DFT results

monoclinic TiWO4 (space group P2_1/c, #14) by r2SCAN => volume per atom 10.7 Å³ per atom
Rb4KCuO3 (space group Immm) by r2SCAN+rVV10 => volume per atom 23.5 Å³ per atom
cubic Ho5Tm3Ir2Al2 (space group F-43m, #216) by r2SCAN => volume per atom 24.7 Å³ per atom
Pb2BiTe4 (space group C2/m) by r2SCAN+rVV10 => volume per atom 34.8 Å³ per atom
orthorhombic Sn2Si15 (space group P222_1, #17) by r2SCAN+rVV10 => volume per atom 21.8 Å³ per atom
rhombohedral GaCl3 (space group R-3, #148) by r2SCAN+rVV10 => volume per atom 22.8 Å³ per atom; vs measured: GaCl3 (C2/m): volume 29.31 Å³/atom (diffraction)
cubic BaSrHfNbO6 (space group F-43m, #216) by r2SCAN => volume per atom 13.9 Å³ per atom
trigonal MnFe3N5 (space group P3m1, #156) by r2SCAN => volume per atom 10.1 Å³ per atom
tetragonal ScNi4Sb2 (space group P4_2/mnm, #136) by PBEsol => volume per atom 15.0 Å³ per atom
cubic Pb2AlTaO6 (space group Fm-3m, #225) by r2SCAN => volume per atom 12.1 Å³ per atom
trigonal Zr8C7Te2 (space group P-3m1, #164) by r2SCAN => volume per atom 15.7 Å³ per atom
tetragonal In2Se3 (space group I4_1/amd, #141) by r2SCAN+rVV10 => volume per atom 27.3 Å³ per atom; vs measured: In2Se3 (R-3m): volume 27.85 Å³/atom (diffraction)
monoclinic NaY14Ga3S12 (space group Cm, #8) by r2SCAN => volume per atom 22.3 Å³ per atom
trigonal SiOS3 (space group P3_1, #144) by r2SCAN+rVV10 => volume per atom 23.2 Å³ per atom
rhombohedral Ca4PdSe3 (space group R-3m, #166) by r2SCAN+rVV10 => volume per atom 25.6 Å³ per atom
rhombohedral CaY6Nb6O18 (space group R-3, #148) by r2SCAN => volume per atom 14.2 Å³ per atom
tetragonal NiTl3 (space group P4_2/mnm, #136) by r2SCAN => volume per atom 23.7 Å³ per atom
cubic BaSr3Ti4O12 (space group Im-3m, #229) by HSE06 => volume per atom 12.0 Å³ per atom
monoclinic Y3O3(OH)Se (space group C2, #5) by optB86b-vdW => volume per atom 14.7 Å³ per atom
tetragonal BaAc5Sb2Te4 (space group P4/mmm, #123) by r2SCAN+rVV10 => volume per atom 38.4 Å³ per atom
cubic Er8Os5Cu3 (space group Pm-3m, #221) by r2SCAN => volume per atom 19.1 Å³ per atom
trigonal AlSiAs (space group P3m1, #156) by r2SCAN => volume per atom 22.0 Å³ per atom
rhombohedral Ag24(CO4)(AsO4)6(SO4) (space group R3, #146) by HSE06 => volume per atom 14.6 Å³ per atom
cubic CaIn2O4 (space group Fd-3m, #227) by r2SCAN => volume per atom 14.3 Å³ per atom